Calculated properties

crystal & space group & system & experimental value & theory & remark & result \\
\hline
ordered ZrSe₀.₅Te₁.₅ & P3̄m1, trigonal & 5% unlike-species pairs, P3̄m1 ordering & - & PET-OMat-S (machine-learned potential) & doubtful: it includes the strain energy of another functional's geometry & E − E(P3m1 order, 20% unlike pairs) 0.937 meV per atom \\
ordered Zn₀.₅Hg₀.₅S₀.₅Te₀.₅ & P4/mmm, tetragonal & - & - & PBEsol & - & N(E) within ~0.2 eV of EF 0.324 states/eV per atom; mean carrier speed at the Fermi energy 8.289 10⁵ m/s; Hill shear modulus 28.39 GPa; Hill Young's modulus EH 75.22 GPa; c11 102.5 GPa; c12 57.49 GPa \\
Sb2Te2S & R3m & - & - & PBE+D3(BJ) & without LO-TO splitting & maximum zone-center phonon frequency (no LO-TO splitting) 209 1/cm \\
Y₂Se₃ & R3̄m, rhombohedral & lattice parameters set to La₂Se₃ values & - & PBE+D3(BJ) & - & average distance from each atom to its closest neighbor 2.872 Å; average distance from the Y site to its 6 nearest neighbors 2.963 Å \\
4H-SiC & P6₃mc, hexagonal & starting from P63mc structure 1 & SiC (24-layer polytype, R3m): volume 10.37 Å³/atom (diffraction) & PBE+D3(BJ) & - & atomic volume 10.4 A^3/atom \\
Zn₅MgSTe₅ & P3m1, trigonal & lattice parameters set to CdZn₅STe₅ values & - & PBEsol & - & computed band gap Eg 0.58 eV \\
V₂Ti₃N₅ & R3̄m, rhombohedral & at 20 GPa & - & AM05 & doubtful & N(E) within ~0.2 eV of EF 0.469 states/eV per atom \\
SrLaGaO4 & I4mm & - & - & vdW-DF-cx & - & atomic volume 13.4 A^3/atom \\
CaCl2-type CaBr₂ & Pnnm, orthorhombic & - & - & GLLB-SC & - & electron effective mass m* 0.36 m_e \\
Pt₂Ni₃PdSi₂ & Pm, monoclinic & - & - & PET-OMat-S (machine-learned potential) & without LO-TO splitting & maximum zone-center phonon frequency (no LO-TO splitting) 367 1/cm \\
Au₃RbSe₂ & P3̄m1, trigonal & +3.6% biaxial strain parallel to (0001), zero out-of-plane strain & - & LDA+SOC & - & electron effective mass m* 0.32 m_e \\
ordered Si₀.₅Ge₀.₅ & P6̄m2, hexagonal & - & - & LDA & - & lowest zone-center optical phonon frequency (negative if imaginary) 54.41 1/cm \\